Computed values

According to r2SCAN+D4, lithium iodide (LiI) [I4/mmm] has a lowest zone-center optical phonon frequency of 12 cm⁻¹, a frequency of the highest optical mode at the Γ point (LO–TO splitting included) of 414 cm⁻¹ and a minimum eigenvalue of the static dielectric tensor of 10.38.

According to Boltzmann equation in r2SCAN, AlBO3 [C2/m] (temperature: 300) has a κl,avg at T = 300 K (r²SCAN) of 45.0 W/(m K), a minimum principal component of κph(300 K) from the BTE at the r²SCAN level of 23.71 W/(m K), a κL,max/κL,min at 300 K (r2SCAN, BTE) of 2.37, a mean relative phonon linewidth at 300 K (BTE, r2SCAN) of 0.70 % and a coherence fraction κC/(κP + κC) at 300 K from r2SCAN BTE calculations of 1.00 %.

At the r²SCAN level, thulium sulfide (Tm11S15) [C2/m] shows a shear elastic modulus of 43 GPa and a Young's modulus E of 105 GPa.

According to r2SCAN+rVV10, Ga3P2Se [P-3m1] has an E_form of -0.5 eV/atom.

According to HSE06, with r2SCAN's spin-orbit correction, Si27As4 [I-43m] (wavelength: 850, thickness: 600, diameter: 5, bias: 1.2, gap: HSE06, bands: hse06) has a calculated band gap energy Eg of the photodiode material of 1.03 eV.

At the phonons alone in r2SCAN, at 300 K level, intermetallic NiCu2Zn [I4/mmm] (spin-orbit: if heavy) shows a resistivity due to electron-phonon scattering at 300 K of 3.72 μΩ·cm and an electronic mean free path ℓ at T = 300 K from r²SCAN, with any spin–orbit coupling correction included of 20.8 nm.

According to r2SCAN+rVV10, strontium protactinium phosphide (Sr2PaP3) [C2/m] has a static dielectric constant ε0 of 22.

According to GGA-PBEsol, yttrium chloride (YCl2) [P63/mmc] has a theoretical density of 3.36 g/cm³, a formation energy with respect to competing phases of 51 meV/atom and a density of states at the Fermi energy of 0.36 per eV per atom.

According to r2SCAN+rVV10, the (311) surface of rock-salt PbTe [Fm-3m] has a surface energy per unit area of 0.5 J/m^2.

According to a thermal average over PBEsol's bands (fitted to HSE06's), BeSiP2 [I-42d] (carriers: electrons) has an n-type conductivity effective mass from HSE06 bands of 0.353 mₑ.

At the r²SCAN level, Tl2GaTi(AsO4)3 [Cc] shows a net magnetic moment μ of 0.0 μB per atom.

At the Boltzmann equation in PBEsol level, perovskite KTaO3 (temperature: 300, grain: 20) shows an average lattice thermal conductivity at 300 K from the Boltzmann transport equation (PBEsol) of 11.66 W/(m K), a smallest principal value of the PBEsol BTE lattice thermal conductivity tensor at 300 K of 11.66 W/(m K), a ratio of κph in the most conductive direction to that in the least conductive (300 K, Boltzmann equation, PBEsol) of 1.00, a mean relative phonon linewidth at 300 K (BTE, PBEsol) of 2.16 %, a relative contribution of phonon coherences to the lattice thermal conductivity at 300 K (BTE, PBEsol) of 5.61 % and a mean phonon thermal conductivity κph at 300 K and 20 nm grain size from the Boltzmann transport equation with PBEsol force constants of 7.98 W/(m K). When KTaO3 (Pm-3m) is measured, the thermal conductivity is 13.4 W/(m K) (300 K, 3-omega).